r2SCAN run on Bi7 O32 Tl1 V8 (P2, #3) finished: clamped-ion permittivity ε_∞ computed with the r2SCAN functional = 5.82
r2SCAN+rVV10 run on K1 Mo3 Se3(314̄0) surface (P6₃/m, #176) finished: WF = 3.51 eV
r2SCAN run on Ir3 Rh1 Si2 (P2₁/m, #11) finished: formation enthalpy = -0.56 eV/atom
r2SCAN+rVV10 run on Hf5Pt2Cu3In3Sn2 (C2) finished: bulk modulus B_0 = 131 GPa
r2SCAN run on Ga1 O3 Rh1 (P6₃/mmc, #194) finished: bulk modulus B_0 = 233 GPa
r2SCAN+rVV10 run on Mg1 S3 Zr1 (R3̄, #148) finished: formation enthalpy = -1.73 eV/atom
r2SCAN run on Pd4B (Pm), (001) surface finished: non-dissociative CO₂ adsorption energy with the r2SCAN functional = -0.20 eV
r2SCAN run on Lu4 Te5 (P1̄, #2) finished: bulk modulus B_0 = 51 GPa
r2SCAN run on Y2SnSb (Cmcm), (010) surface finished: WF = 4.08 eV
r2SCAN run on As6 Hg1 Si3 Zn2 (Fdd2, #43) finished: average volume per atom = 22.3 Å³/atom
r2SCANh run on Ba24 O32 Ru1 Th1 Zr2 (P4/mmm, #123) finished: average volume per atom = 21.1 Å³/atom
r2SCAN run on F6 K1 V1 (R3̄, #148) finished: magnetization M = 0.00 Bohr magnetons per atom
LDA run on Nb1 O10 V3 (P2₁, #4), compare: mixture finished: V_LDA = 14.77 Å³/atom, LDA formation energy = -2.650 eV/atom
r2SCAN run on O2 Ti1 (C2/m, #12) finished: average volume per atom = 12.8 Å³/atom; vs lab value: O2 Ti1 (P42/mnm): volume = 10.40 Å³/atom (diffraction)
r2SCAN run on B2 Mg1 O5 Sr1 (P2₁, #4) finished: formation enthalpy = -2.91 eV/atom
r2SCAN run on O6 Sr3 Zr2 (Cmc2₁, #36) finished: shear modulus G = 55 GPa, E-modulus = 139 GPa